formula	symmetry	expt.	method	result
KBrO3	R3m	volume = 16.95 Å³/atom (diffraction)	DFT (r2SCAN)	volume 19 Å^3/atom
CrO4Sb	No. 113	-	r²SCAN+U+rVV10	volume 11 Å^3/atom
MnGeO3	Pnma	-	DFT (r2SCAN)	ΔH_f -1.8 eV/atom
KYCd2Te4	C2/m	-	HSEsol	theoretical minimum vertical gap between the valence and conduction bands 2.42 eV; ρ 5.08 g cm⁻³; E_compound − E_competing phases 69 meV/atom
Ta4Os4Rh	P4/mmm	-	DFT (PBE)	volume 16 Å^3/atom
CsOH·3H2O	No. 8	-	r²SCAN+rVV10	magnetic moment per atom 0.0 μB/atom
F6OSr2Te	No. 9	-	hybrid DFT (HSE06)	theoretical band-gap energy 5.8 eV
Ac2CrNiO6	No. 87	-	r²SCAN+U	largest atomic magnetic moment 1.76 μ_B; saturation magnetization 0.38 T; energetic preference for ferromagnetism over the lowest-lying alternative ordering 17 meV per magnetic atom
Ba2Pd3O4Br2	I4/mmm	-	rev-vdW-DF2	volume 22 Å^3/atom
BeGa2Ni3	No. 123	-	DFT (r2SCAN)	ρ 8.25 g cm⁻³; E_compound − E_competing phases 58 meV/atom; crystal binding energy relative to isolated atoms 4.27 eV/atom; density of states at the Fermi energy 0.52 per eV per atom
CoF2	No. 164	CoF2 (P42/mnm): density = 4.46 g/cm³ (298 K), cohesive energy = 4.37 eV per atom (heats of formation)	r²SCAN+rVV10	ρ 4.55 g cm⁻³; E_compound − E_competing phases 95 meV/atom; crystal binding energy relative to isolated atoms 4.42 eV/atom
TlCuTa2S4	P3m1	-	r²SCAN+rVV10	volume 18 Å^3/atom
MnS	No. 136	MnS (F-43m): volume = 21.95 Å³/atom (diffraction)	r²SCAN+rVV10	volume 22 Å^3/atom
CrVO4-type InO4V	-	volume = 13.53 Å³/atom (diffraction)	r²SCAN+U	volume 14 Å^3/atom
K2Pd3S6	No. 12	-	hybrid DFT (HSE06)	theoretical minimum vertical gap between the valence and conduction bands 1.97 eV
AgInS4Zn2	No. 7	-	r²SCAN+rVV10	magnetic moment per atom 0.0 μB/atom